Computed values

DFT (PBEsol) gives CaCdGe (space group P-62m) a volume of 22.4 A^3/atom.
DFT (PBEsol) predicts that Ta2Nb2VN5 (space group Imm2) has a unit-cell edge length a of 3.050 Å, a lattice parameter b of 4.306 Å, a unit-cell edge length c of 15.49 Å, a calculated density of 10.92 g cm⁻³, an average distance from each atom to its closest neighbor of 2.123 Å and a minimum distance from V to its nearest neighbors of 2.017 Å.
TPSS gives HfMoN (space group P3m1) a calculated band gap of 0.00 eV.
DFT (PBEsol) gives TaRuP2 (space group Pmm2) a calculated density of 10.07 g cm⁻³, an average distance from each atom to its closest neighbor of 2.439 Å, a unit-cell edge length a of 3.151 Å, a lattice parameter b of 3.351 Å, a unit-cell edge length c of 5.373 Å and a mean distance d_avg of the 6 nearest atoms from the Ru site of 2.424 Å.
rigid-ion Morse (force field) predicts that cubic strontium titanate (space group Pm-3m) (+1% uniaxial strain along [110]) (remark: without LO-TO splitting) has an ω_max(Γ) of 691 cm^-1. Experiment gives unstrained SrTiO3 (cubic perovskite, Pm-3m) a highest zone-centre phonon of 546 cm⁻¹ (earlier experimental reports).
DFT-LDA gives SnGeO4 (space group Cmmm) a volume of 10.4 A^3/atom.
DFT (PBEsol) predicts that SrPbZrRuO6 (space group I-4) has a unit-cell edge length a of 5.649 Å, a unit-cell edge length c of 8.095 Å, a calculated density of 7.498 g cm⁻³ and an average distance from each atom to its closest neighbor of 2.114 Å.
DFT-LDA gives Ga2AlN3 (space group P3m1) a lowest zone-center optical phonon frequency (negative if imaginary) of 123.2 cm^-1.